Calculated properties

Within HSE03+SOC, tetragonal ZnSc₂La [P4mm, no. 99] is found to have an average volume per atom of 26 Å³/atom.
Within vdW-DF, Tl2Al2SeTe3 [P3m1] is found to have an average volume per atom of 36 Å³/atom.
Within PBEsol+D4, orthorhombic AlGaNSb [Pmn2₁, no. 31] is found to have an average volume per atom of 17 Å³/atom.
K2HgSnSSe3 [Cm] was studied in PBEsol, where its average volume per atom equals 30 Å³/atom.
Within r2SCAN+SOC, tetragonal Ag₃GeS₄ [I4̄2m, no. 121] is found to have an average volume per atom of 22 Å³/atom.
Within PBEsol, monoclinic Ga₃In₂Ge [Pm, no. 6] is found to have an average volume per atom of 21 Å³/atom.
Within PET-OMAD-S+D3(BJ) (machine-learned potential), γ-GaSe [R3m] is found to have an average volume per atom of 23 Å³/atom. In the lab, GaSe (P63/mmc) shows a volume of 24.24 Å³/atom (diffraction).
monoclinic CuScSe₂ [C2/m, no. 12] was studied in PBEsol, where its average volume per atom equals 20 Å³/atom.
tetragonal ZrSc₃ [P4/mmm, no. 123] was studied in LDA, where its average volume per atom equals 22 Å³/atom.
YInBr6 [C2] was studied in HSE06+D3, where its average volume per atom equals 35 Å³/atom.
tetragonal Pt₂MnSc [I4/mmm, no. 139] was studied in HSE06, where its average volume per atom equals 16 Å³/atom.
cubic barium fluoride [Fm3̄m, no. 225] (started as C2/m) was studied in LDA, where its average volume per atom equals 19 Å³/atom. In experiments on BaF2 (Fm-3m), the volume is 19.86 Å³/atom (diffraction).
tetragonal NbCs₂RbO₄ [I4̄2m, no. 121] was studied in r²SCAN, where its average volume per atom equals 27 Å³/atom.
Within r²SCAN, cubic Ga₄InMgS₈ [F4̄3m, no. 216] is found to have an average volume per atom of 20 Å³/atom.
tetragonal GaK₄Br₅ [I4, no. 79] (+3% biaxial strain in the (001) plane) was studied in WC, where its average volume per atom equals 36 Å³/atom.
dhcp copper was studied in HSE06, where its average volume per atom equals 12 Å³/atom. When Cu (Fm-3m) is measured, the volume is 11.81 Å³/atom (diffraction).